Sn3Ge2Si7 (space group Cm) / optPBE-vdW / DOS within ~0.4 eV of E_F: 0.095 states/eV per atom
Ca2Pd2Cu (space group Immm) / PET-OMAD-S (machine-learned potential) / shear modulus (VRH average): 30.54 GPa / VRH-averaged elastic modulus E: 80.52 GPa / VRH Poisson's ratio: 0.318 / longitudinal sound velocity v_l (polycrystalline): 4.395 km s⁻¹ / transverse acoustic velocity v_T in polycrystalline form: 2.269 km s⁻¹ / θ_D^el: 278.8 K
RbK2H3 (space group Immm) / PET-MAD-S 1.6 (machine-learned potential) / bulk modulus K: 12 GPa
LaInF6 (space group Fm-3m), +2% biaxial strain in the (001) plane / vdW-DF3-opt1 (remark: without LO-TO splitting) / top zone-centre optical mode: 552 cm-1
BaZnF5 (space group C2/c) / PBEsol / θ_D^el: 252.6 K
MgNbI4 (space group R-3m), on the lattice of MgVI4 / PBEsol+SOC / DOS within ~0.2 eV of E_F: 0.626 states/eV per atom
RbLiTe (space group P4/nmm) / HSE06 / lattice parameter along the a axis: 4.946 Å / cell parameter along the c axis: 7.956 Å / volumetric mass density: 3.755 g cm⁻³ / mean nearest-neighbour (NN) spacing: 3.132 Å / Te–neighbour distance averaged over the 4 closest atoms: 2.883 Å
ZrTiSi2 (space group Pmn21) / SevenNet-l3i5 (machine-learned potential) / shear modulus (VRH average): 76.38 GPa / VRH-averaged elastic modulus E: 194.5 GPa / VRH Poisson's ratio: 0.273 / longitudinal sound velocity v_l (polycrystalline): 7.053 km s⁻¹ / transverse acoustic velocity v_T in polycrystalline form: 3.939 km s⁻¹ / θ_D^el: 513.2 K
AlInNb2O8 (space group Cm) / r2SCAN (remark: doubtful) / average electron effective mass: 2.07 m₀
VW2CN2 (space group Amm2) / PBEsol / longitudinal sound velocity v_l (polycrystalline): 7.365 km s⁻¹ / transverse acoustic velocity v_T in polycrystalline form: 4.358 km s⁻¹ / θ_D^el: 675.8 K
SrCd3C4N8 (space group R-3m) / r2SCAN (remark: doubtful) / harmonic mean of the directional hole effective masses: 0.792 m₀
Ge3SiO8 (space group P2/m) / LDA / calculated bandgap: 2.4 eV
Y4Se5S (space group P-1) / PBEsol / ε_s: 19
SrCaLa4In2N2 (space group I4/mmm) / PET-MAD-S 1.6 (machine-learned potential) / volume per atom: 26 Å3/atom
PbTi2SnO6 (space group Amm2), +1.2% biaxial strain in the (001) plane / HSE06 / calculated min. direct gap: 2.397 eV
TaMoCN (space group P-3m1) / PBEsol (remark: without LO-TO splitting) / top zone-centre optical mode: 691 cm-1
HgPbS2 (space group P-4m2), at 1 GPa / PET-OMAD-S (machine-learned potential) / volume per atom: 29 Å3/atom
Ti4Cr4CN3 (space group I4mm) / PBEsol / calculated bandgap: 0.0 eV
KNa2SbSe3S (space group Cm) / PBEsol / volume per atom: 27 Å3/atom
HfAuAl (space group P-6m2) / PBEsol / DOS within ~0.2 eV of E_F: 0.514 states/eV per atom / average band velocity magnitude at E_F: 4.853 10⁵ m/s / total-energy difference E − E_F-43m: -44.45 meV atom⁻¹
Cd4SeTe3 (space group Pm), -0.5% biaxial strain in the (001) plane / HSE06 / longest Te–X distance (X = first-shell neighbor): 2.861 Å / perpendicular strain ε_⊥ along the (001) normal: 0.497 %
α-PbO2-type CaCl2 / r2SCAN / volume per atom: 28 Å3/atom [experimental value: CaCl2 (Pnnm): volume = 28.09 Å³/atom (diffraction)]
BaInBi (space group P3m1) / r2SCAN / harmonic mean of the directional hole effective masses: 0.213 m₀
InAl3AsSb3 (space group P3m1) / HSE06 / formation energy from the elements: -0.3 eV per atom
Lu2CuAl3 (space group Cm) / rev-vdW-DF2 / DOS within ~0.2 eV of E_F: 0.636 states/eV per atom
GeSiC (space group P3m1), -2% uniaxial strain along [0001] / HSE06 / volume per atom: 14 Å3/atom
WSn2 (space group I4/mcm) / HSE06 / DOS within ~0.2 eV of E_F: 0.291 states/eV per atom / shear modulus (VRH average): 101.5 GPa / VRH-averaged elastic modulus E: 246.6 GPa / elastic stiffness coefficient c11: 280.8 GPa / elastic stiffness coefficient c12: 62.23 GPa / elastic stiffness coefficient c13: 72.20 GPa
VInSbF6 (space group P3) / r2SCAN+rVV10 / lowest ω_opt(Γ) (< 0 if imaginary): 77.35 cm-1
MgZn2Al3 (space group Cmmm), on the lattice of MgZn2Ga3 / r2SCAN (remark: without LO-TO splitting) / top zone-centre optical mode: 317 cm-1
Ta2NbCN2 (space group Cm) / HSE06 / DOS within ~0.2 eV of E_F: 0.386 states/eV per atom
Mg2Cu3S4Te (space group R3m) / LDA / DOS within ~0.2 eV of E_F: 0.653 states/eV per atom
In3Al2N4Sb (space group R3m) / HSE06 / formation energy from the elements: -0.3 eV per atom